Within HSE06 hybrid DFT, Au substituting for Ru in RuRh2Ga3 (P-3m1) (25% Au) is found to have a DOS within ~0.4 eV of E_F of 0.246 states/eV per atom. The (001) face of monoclinic pentamagnesium digallide (C2/c) (6.8 Å thick layer) was studied in DFT (PBEsol), where its mean nearest-neighbour distance equals 2.774 angstrom, its film thickness (nucleus to nucleus) equals 5.196 angstrom and its shortest interatomic distance equals 2.733 angstrom. Within DFT (PBEsol), orthorhombic AuYSi (Cmc2_1) is found to have a Debye temperature (elastic) of 280.0 K. Within r2SCAN meta-GGA, the (11-20) face of trigonal PtCo2Te6 (P-31m) (13.4 Å thick layer) is found to have a surface energy γ of 0.70 J m-2. The (0001) face of trigonal Sn2Ti6O (P-3m1) (14.2 Å thick layer) was studied in HSE06 hybrid DFT, where its DOS within ~0.2 eV of E_F equals 0.564 states/eV per atom. monoclinic CuSbSeTe (C2/m) was studied in r²SCAN+D3(BJ) (remark: doubtful), where its hole conductivity effective mass (directional harmonic mean) equals 0.464 m0. Within CAM-B3LYP, a neutral Tl interstitial in TlCr5Se8 (C2/m) (28-atom cell) (remark: doubtful) is found to have a calculated widest band gap in the vicinity of the Fermi level of 1.595 eV. Within DFT (PBEsol), Ni_{Fe} in tetragonal FeW2B2 (P4/mbm) (1 out of 6) is found to have a DOS within ~0.4 eV of E_F of 0.506 states/eV per atom, a spin polarization around the Fermi energy of -29.18 %, a total spin magnetic moment of the cell of 7.962 μ_B and a maximum local spin moment of 1.527 μ_B. Within HSE06 hybrid DFT, Ge_{C} in AlZr3C2 MAX phase (25% Ge-doped) is found to have a DOS within ~0.4 eV of E_F of 0.318 states/eV per atom. Bi_{Se} (site 1 of 4) in monoclinic ordered Sn0.75Ge0.25Se (Pm) (1 out of 16) was studied in r²SCAN+rVV10, where its a equals 4.561 angstrom, its length of lattice vector b equals 4.049 angstrom, its cell length c equals 11.50 angstrom, its average distance from the impurity site to the 3 nearest atoms equals 2.909 angstrom and its relative variation of the volume per atom equals 0.992 %. Within HISS, the (101) surface of V8Sn (I4/mmm) (5.8 Å film) (remark: doubtful: it includes the strain energy of another functional's geometry) is found to have a surface energy γ of 2.29 J m-2. monoclinic ordered RuGe0.5Si0.5 (P2_1) was studied in PET-OMAD-S (machine-learned potential), where its volume per atom equals 13.5 Å^3/atom. Within TASK, the (010) face of orthorhombic MoNbTaP3 (Amm2) (9.8 Å thick layer) (remark: doubtful: the cells may differ in a second way, such as a distortion that only some of them made, so their differences needn't come from the stated change) is found to have an E_vac − E_F of 3.83 eV. tetragonal BiGaIn6 (P4/mmm) was studied in GAM, where its R(589 nm) equals 91.06 %, its n(589 nm) equals 1.056, its imaginary part of the refractive index at 589 nm equals 6.560, its n(193 nm) equals 0.089 and its imaginary part of the refractive index at 193 nm equals 1.910. Within r2SCAN meta-GGA, the (10-10) face of trigonal CrTl2NaCl6 (P-3m1) (11.9 Å thick layer) is found to have an ionization potential (IP) of 6.60 eV. Within r2SCAN meta-GGA, neutral Va_{Zr} in rhombohedral Ni3VZr2 (R-3m) (simulation box of 24 atoms) is found to have a mean outward displacement of first-shell atoms from the defect site of -0.070 angstrom and a maximum change in position of a host atom of 1.204 angstrom. Within r2SCAN meta-GGA, orthorhombic BiNa2Cs (Pmmn) is found to have an a of 5.503 angstrom, a length of lattice vector b of 7.721 angstrom and a cell length c of 7.757 angstrom. Ni_{Ge} in β-germanium nitride (P6_3/m) (1 out of 18) was studied in HSE06 hybrid DFT (remark: doubtful: it includes the strain energy of another functional's geometry), where its ΔE_sub equals 3.81 eV. The (11-20) face of trigonal GaTl2LiF6 (P-3m1) (11.7 Å thick layer) was studied in HSEsol, where its calculated band gap E_g equals 6.03 eV. The (001) face of orthorhombic MoV11 (Immm) (19.0 Å thick layer) was studied in vdW-DF3-opt2, where its E_vac − E_F equals 4.96 eV. Hf_{V} (site 1 of 2) in monoclinic indium vanadate (C2/m) (1 out of 4) was studied in DFT (PBEsol) (remark: doubtful: it relaxed to a cell whose proportions differ from the given one's by over 8%), where its total spin magnetic moment of the cell equals 1 μ_B and its maximum local spin moment equals 0.367 μ_B. Sb_{Al} (site 1 of 3) in hexagonal Al5W (P6_322) (1 out of 30) was studied in r2SCAN meta-GGA, where its a equals 4.907 angstrom, its cell length c equals 8.845 angstrom, its average distance from the impurity site to the 12 nearest atoms equals 2.859 angstrom and its relative variation of the volume per atom equals 1.727 %. Within r²SCAN+rVV10, ZrNb3Al2C2 (P3m1) is found to have a DOS within ~0.2 eV of E_F of 0.382 states/eV per atom. Within N12, the (110) face of tetragonal Al4Ni5Zr (P4/mmm) (4.1 Å thick layer) (remark: doubtful) is found to have a DOS within ~0.2 eV of E_F of 0.697 states/eV per atom. rhombohedral La3P2 (R-3m) was studied in vdW-DF2, where its DOS within ~0.4 eV of E_F equals 1.029 states/eV per atom. O_{N} in r-boron nitride (R3m) (1 out of 32) was studied in HSE06 hybrid DFT, where its calculated widest band gap in the vicinity of the Fermi level equals 5.044 eV and its calculated energy gap between occupied and unoccupied states equals 0.000 eV. In the lab, undoped BN (3-layer polytype, R3m) shows an optical gap of 5.95 eV (8 K, micro-photoluminescence). TiNb4Mo5 (P4/mmm) was studied in r²SCAN+SOC, where its DOS within ~0.2 eV of E_F equals 0.831 states/eV per atom. Within DFT-LDA, the (110) face of cubic Cu2PdPt (Fm-3m) (6.3 Å thick layer) (remark: doubtful: it includes the strain energy of another functional's geometry) is found to have a surface energy γ of 2.05 J m-2. Within PET-OMat-S (machine-learned potential), monoclinic Au2Ag7 (C2/m) is found to have a Debye temperature (elastic) of 173.7 K. Neutral v_{P} (site 1 of 2) in trigonal B3P2As (P3m1) (simulation box of 24 atoms) was studied in vdW-DF-cx (remark: doubtful: the cell, or its vacuum, may be too small for this result), where its total spin magnetic moment of the cell equals 1 μ_B and its maximum local spin moment equals 0.515 μ_B. Y2Sn3Si (C2221) was studied in HISS, where its volume per atom equals 25.9 Å^3/atom. Within r2SCAN meta-GGA, the (100) face of tetragonal AlGa2NP2 (I-4m2) (5.5 Å thick layer) is found to have a surface energy γ of 1.05 J m-2.